DFT results

## K$_{4}$SnS$_{4}$ [P$\bar{4}$3m]
PET-MAD-S 1.6 (machine-learned potential) results
bulk modulus: 20 GPa

## PbSi2N4 [Cc]
MACE-MPA-0 (machine-learned potential) results
bulk modulus: 162 GPa

## In$_{3}$GaSe$_{3}$S [P3m1]
LDA results
bulk modulus: 31 GPa

## Y$_{3}$In$_{2}$Al$_{3}$N$_{8}$ [Cm]
PET-OMAD-S (machine-learned potential) results
bulk modulus: 162 GPa

## BN [P$\bar{6}$m2]
rVV10 results
bulk modulus: 139 GPa
observed: BN (zincblende, F-43m): bulk modulus = 401 GPa (ceramic)

## AuZn$_{3}$ [P$\bar{6}$m2]
MACE-MPA-0 (machine-learned potential) results
bulk modulus: 78 GPa

## LaAlTe$_{3}$ [P3m1]
MACE-MPA-0+D3(BJ) (machine-learned potential) results
bulk modulus: 21 GPa

## rock-salt KBr
SevenNet-0+D3(BJ) (machine-learned potential) results
bulk modulus: 16 GPa
observed: bulk modulus = 15.2 GPa (295 K, average of room-temperature measurements in Landolt-Börnstein)